PBEsol predicts that a (11-20)-oriented surface of AgAuPdSn [P3m1] (film thickness 9.2 Å) has a calculated band gap of 0.0 eV.

HSE06 predicts that Ca6Sb5P [P31m] has a calculated band gap of 0.0 eV.

TM predicts that Zr2Si [P-62m] has a calculated band gap of 0.0 eV. Measurements on Zr2Si (tetragonal, I4/mcm) find a band gap of 0 eV (metallic, no gap).

r2SCAN predicts that a (001) film of LaBiO4 (about 10 Å thick (on the ordered crystal's own axes), with Se for the outermost O) has a calculated band gap of 0.5 eV.

r2SCAN+rVV10 gives Co3LiGa2 [P4/mmm] a calculated band gap of 0.0 eV.

HSE06 predicts that a (110)-oriented surface of BaSiF6 [Fm-3m] (film thickness 6.0 Å) has a calculated band gap of 7.5 eV.

HLE17 predicts that Ag2TeI4 [I4/m] has a calculated band gap of 1.8 eV.

HSE06 predicts that a (110)-oriented surface of AgTeSe4 [P2/c] (film thickness 7.9 Å) has a calculated band gap of 0.0 eV.

HSE06 gives a (110)-oriented surface of CrIrAl2 [Fm-3m] (film thickness 4.2 Å) a calculated band gap of 0.0 eV.

r2SCANh predicts that CsCrSe2 [R3m] has a calculated band gap of 1.9 eV.

HSE06 predicts that WCrB2 [I41md] has a calculated band gap of 0.0 eV.

B3PW91 predicts that Si3CO8 [C2] has a calculated band gap of 8.4 eV.

r2SCAN+rVV10 gives AgCu5Zn4 [P4/mmm] a calculated band gap of 0.0 eV.

HSE06 gives Ca2CuO3 [Immm] a calculated band gap of 0.0 eV. As measured, Ca2CuO3 (Immm) has a band gap of 1.7 eV (electron spectroscopy).

PBEsol predicts that Sr2BiSbO2S3 [Cm] has a calculated band gap of 1.1 eV.

r2SCAN0 predicts that YSc4AlN6 [P3m1] has a calculated band gap of 2.0 eV.